Simulation summary

According to r2SCANh, rocksalt RbBr (Fm-3m, #225) has a volume of 41 Å³ per atom. Experiment gives it a volume of 40.65 Å³/atom (diffraction).

According to RPBE, Cs2CdSn3Se8 (P2_12_12_1, #19) (remark: it relaxed far from the starting structure) has a volume of 44 Å³ per atom. In experiments on Cs2CdSn3Se8 (P212121), the volume is 33.44 Å³/atom (293 K, diffraction).

According to PBE+D3, alpha-Fe2O3 (R-3c) has a volume of 10 Å³ per atom. Experiment gives Fe2O3 (R-3c) a volume of 10.06 Å³/atom (diffraction).

At the BLYP level, AgAsSe2 (R-3m, #166) shows a volume of 24 Å³ per atom. In the lab, it shows a volume of 22.54 Å³/atom (diffraction).

At the LDA level, gillespite I (BaFeSi4O10) shows a volume of 14 Å³ per atom. In the lab, it shows a volume of 14.19 Å³/atom (diffraction).

At the RPBE level, rock-salt BaO (Fm-3m) shows a volume of 22 Å³ per atom.

According to r2SCANh, modified-fluorite RuO2 has a volume of 10 Å³ per atom. In the lab, RuO2 (P42/mnm) shows a volume of 10.45 Å³/atom (diffraction).

At the vdW-DF3-opt2 level, chalcopyrite CuGaSe2 shows a volume of 22 Å³ per atom. When CuGaSe2 (I-42d) is measured, the volume is 21.76 Å³/atom (293 K, diffraction).

At the RPBE level, A15 Nb3Ge shows a volume of 18 Å³ per atom. Measurements on it find a volume of 17.25 Å³/atom (diffraction).

At the LAK level, CsErZnSe3 (Cmcm) shows a volume of 31 Å³ per atom. Experiment gives it a volume of 29.45 Å³/atom (153 K, diffraction).

According to B3LYP, BaCu2GeS4 (P3_121, #152) has a volume of 23 Å³ per atom. In the lab, BaCu2GeS4 (P31) shows a volume of 21.65 Å³/atom (diffraction).

According to revPBE, halite (NaCl) has a volume of 25 Å³ per atom. Experiment gives it a volume of 21.99 Å³/atom (293 K, diffraction).

At the r²SCAN level, Ag3VO4 (C2/c) shows a volume of 14 Å³ per atom. Measurements on it find a volume of 14.55 Å³/atom (153 K, diffraction).

At the RPBE level, Re3B (Cmcm, #63) shows a volume of 13 Å³ per atom. Measurements on it find a volume of 12.21 Å³/atom (diffraction).

At the HSEsol level, Zn3As2 (P42/nmc) shows a volume of 20 Å³ per atom. In experiments on Zn3As2 (P42/nmc), the volume is 20.33 Å³/atom (diffraction).

At the MS2 level, BaAl4Se7 (Pc, #7) shows a volume of 27 Å³ per atom. When it is measured, the volume is 25.32 Å³/atom (93 K, diffraction).

According to LDA, Pb7Bi4Se13 (C2/m) has a volume of 28 Å³ per atom. In the lab, it shows a volume of 28.43 Å³/atom (100 K, diffraction).

At the vdW-DF3-opt2 level, ZnCr2Se4 (Fd-3m) shows a volume of 21 Å³ per atom.

At the revPBE level, Li4GeS4 (Pnma, #62) shows a volume of 20 Å³ per atom. Experiment gives it a volume of 18.59 Å³/atom (diffraction).

At the r2SCAN+D4 level, α-MnMoO4 (C2/m) shows a volume of 14 Å³ per atom. Experimentally, it has a volume of 14.23 Å³/atom (diffraction).

According to AM05, wurtzite CdSe (P6_3mc, #186) has a volume of 28 Å³ per atom. Experiment gives CdSe (P63mc) a volume of 28.05 Å³/atom (diffraction).

At the PET-OMat (a learned potential that was trained on PBE), at its own relaxed structure and not DFT's level, Heusler Co2TiSi shows a volume of 12 Å³ per atom.

According to B3LYP, LiBaB9O15 (R-3c, #167) has a volume of 12 Å³ per atom. Experiment gives LiBaB9O15 (R-3c) a volume of 11.43 Å³/atom (diffraction).

According to r2SCAN0, Y2Mo4O15 (P2_1/c, #14) has a volume of 16 Å³ per atom. When it is measured, the volume is 15.79 Å³/atom (293 K, diffraction).